Calculated properties

Crystal & Space group & Theory & Average volume per atom [Å3/atom] & experiment \\
\hline
cubic Ca$_{3}$PdN & Pm$\bar{3}$m, cubic & r2SCAN+rVV10 & 21.5 & - \\
TlBiS2 & R-3m & HSEsol & 26.2 & volume = 26.59 Å³/atom (295 K, diffraction) \\
orthorhombic FeRh$_{5}$Al$_{6}$ & Immm, orthorhombic & r²SCAN & 12.9 & - \\
MnFe3Al4 & P4/mmm & r²SCAN & 13.1 & - \\
monoclinic Y$_{2}$OBr$_{2}$ & C2/m, monoclinic & r2SCAN+rVV10 & 25.4 & - \\
orthorhombic MgNiGeO$_{4}$ & Pnma, orthorhombic & r2SCAN+U & 10.8 & - \\
CeNi2Si3 & I4/mmm & r²SCAN & 15.4 & - \\
KEuAsSe3 & P21/c & r2SCAN+rVV10 & 27.9 & - \\